First-principles data

Mg$_{2}$Au$_{2}$Ga (Immm)
functional: PBEsol
formation energy from the elements: -0.45 eV/atom

GeSe$_{2}$ (P2$_{1}$/c)
functional: HSE06+D3
calculated smallest valence-to-conduction band gap at the same k-point: 2.716 eV

BaSr$_{2}$Ti$_{3}$O$_{9}$ (P4/mmm), +3% biaxial strain in the (100) plane
functional: HSE06
calculated smallest valence-to-conduction band gap at the same k-point: 3.419 eV

Hf$_{2}$TaSnS$_{8}$ (P3m1)
functional: rVV10
density of electronic states g(E) within roughly 0.4 eV on either side of the Fermi level: 0.234 states/eV per atom
modulus of rigidity (Hill average): 25.07 GPa
Young's modulus (Voigt–Reuss–Hill average): 62.41 GPa
C11: 135.4 GPa
C12: 31.56 GPa
C13: 12.65 GPa

SrPt$_{3}$B (P4mm)
functional: PBEsol
K$_{0}$: 166 GPa

BaSrRhPb (R3m), on the lattice of BaSrRhGe
functional: r2SCAN-L
density of electronic states g(E) within roughly 0.2 eV on either side of the Fermi level: 0.800 states/eV per atom
mean carrier speed at the Fermi energy: 2.533 10⁵ m/s

Co$_{2}$PtCu$_{2}$ (R$\bar{3}$m)
functional: SevenNet-0 (machine-learned potential)
K$_{0}$: 187 GPa

chalcopyrite LiGaSe$_{2}$
functional: HSE06
calculated electronic band gap: 3.15 eV
experimental value: band gap = 3.4 eV (powder, optical band gap)

ScPd$_{2}$Sb (Immm)
functional: r²SCAN
density: 8.907 g/cm3
mean nearest-neighbor separation: 2.873 Å
a: 4.317 Å
cell length b: 4.322 Å
lattice constant c: 7.585 Å
minimum nearest-neighbour distance for Pd: 2.873 Å

C$_{2}$H$_{4}$Te$_{2}$ (Pna2$_{1}$)
functional: optB88-vdW
density of electronic states g(E) within roughly 0.4 eV on either side of the Fermi level: 0.247 states/eV per atom

Hf$_{2}$ZrN$_{2}$ (R3m), at 2.5 GPa
functional: r²SCAN
density of electronic states g(E) within roughly 0.2 eV on either side of the Fermi level: 0.299 states/eV per atom

MgZn4S3Se2 (R3m)
functional: vdW-DF-cx
m$_{h}$* (harmonic average over directions): 0.384 m_e

TiSe2 (P63mc), +1.6% biaxial strain in the (0001) plane, other dimensions held
functional: LDA
remark: doubtful: the average over energy may be far from the value at the Fermi level itself, and can even change the other way
density of electronic states g(E) within roughly 0.2 eV on either side of the Fermi level: 0.356 states/eV per atom

BaAuP (I$\bar{4}$m2)
functional: AM05+U+SOC
density of electronic states g(E) within roughly 0.2 eV on either side of the Fermi level: 0.157 states/eV per atom

LaSi$_{4}$C$_{4}$ (P$\bar{6}$m2)
functional: WC
density of electronic states g(E) within roughly 0.2 eV on either side of the Fermi level: 0.357 states/eV per atom

PbHg$_{4}$SeTe$_{4}$ (Imm2)
functional: optB88-vdW
formation energy from the elements: -0.18 eV/atom